Calculated properties

- Si4TiV (F222), at 1.5 GPa: PBE DOS near EF (about ±0.2 eV) 0.334 states/eV per atom
- Cu3Ni2Rh3 (R-3m): revPBE (remark: doubtful: it includes the strain energy of another functional's geometry) formation enthalpy 0.2 eV/atom
- Li8OS3 (Pm-3m), +2.25% biaxial strain in the (001) plane: PBE calculated Eg 2.9 eV
- Ge2Pd3 (P-6m2): PBEsol calculated Eg 0.0 eV
- anti-CdCl2-type Cs2O, -1.5% biaxial strain in the (0001) plane: PBEsol lattice parameter a 4.063 Å, c-axis lattice parameter 20.99 Å, density 4.678 g cm⁻³, avg. NN distance rNN 2.804 Å, shortest Cs–X distance (X in the first shell) 2.804 Å, longest Cs–neighbour distance in the first coordination sphere 2.804 Å; vs measured: unstrained Cs2O (anti-CdCl2 type, R-3m): a = 4.256, c = 18.99 Å (single crystal, single-crystal X-ray diffraction); unstrained Cs2O (hexagonal, R-3m): density = 4.65 g/cm³ (298 K)
- GeO6Si2 (C222): HSE06@PBE calculated Eg 6.7 eV
- PtPdSe2S2 (P21/c): PBE (remark: doubtful: it relaxed to a cell whose proportions differ from the given one's by over 8%) volume 24 Å^3/atom
- FeCoB2 (I-4m2): PET-OMat-S (machine-learned potential) K0 269 GPa
- YCuAl (P-62m): LDA DOS near EF (about ±0.2 eV) 0.535 states/eV per atom
- ClScTe, two-dimensional structure: r2SCAN ionisation energy 7.3 eV
- MgO2Zn (P4/mmm), -4.5% uniaxial strain along [100], other dimensions held: PBEsol calculated Eg 1.8 eV; vs measured: Mg0.5Zn0.5O (alloy): band gap = 4.5 eV (film, metastable solid solution)
- C, two-dimensional structure, +0.5% uniaxial strain in its plane, at right angles to a shortest lattice vector: LDA minimum optical phonon frequency ω_min at the Γ point (imaginary modes negative) 894.1 cm^-1
- MoSe2Te2Zr, two-dimensional structure: PBE total magnetic moment per atom 0.1 μB/atom
- Si2TiZr (P21/m), +3% biaxial strain in the (100) plane: PBEsol volume 17 Å^3/atom
- Ga2InP3 (Cmc21), +1% uniaxial strain along [100]: PBE lattice parameter a 4.017 Å, length of lattice vector b 20.70 Å, c-axis lattice parameter 6.556 Å, density 4.231 g cm⁻³, avg. NN distance rNN 2.414 Å, shortest Ga–X distance (X in the first shell) 2.377 Å
- C2Ge2NbSi3 (Cmm2): r2SCAN volume 16 Å^3/atom
- cubic perovskite CsGeI3: PET-MAD-S 1.6 (machine-learned potential) volume 42 Å^3/atom; vs measured: CsGeI3 (R3m): volume = 42.79 Å³/atom (293 K, diffraction)
- BiGeInSe4 (I-4m2): LDA formation enthalpy -0.2 eV/atom
- Si2GeSn (P3m1), +1% uniaxial strain along [0001]: r2SCAN calculated Eg 0.0 eV
- Cs2AgScCl6 (P4/mmm): PBEsol density 3.705 g cm⁻³, avg. NN distance rNN 2.686 Å, lattice parameter a 5.092 Å, c-axis lattice parameter 10.91 Å, mean bond length between the Sc site and its 6 nearest neighbours 2.499 Å
- AlIn2N5Sc2 (R3m): PBEsol (remark: doubtful) hole effective mass (harmonic mean over directions) 0.552 m0
- fluorite O2Ti: LDA formation enthalpy -3.2 eV/atom; vs measured: O2Ti (tetragonal (β)): formation enthalpy = -3.24 eV/atom (298 K)
- AgNdO2 (I41/amd): PBE density of states at the Fermi energy 0.367 states/eV per atom, degree of spin polarisation around EF 90.67 %, maximum atom-resolved spin moment 2.848 μ_B
- Al2SbAs (P-4m2), P222 order: HSE06 (remark: doubtful: it includes the strain energy of another functional's geometry) ΔE relative to the P-4m2 configuration -0.002 meV atom⁻¹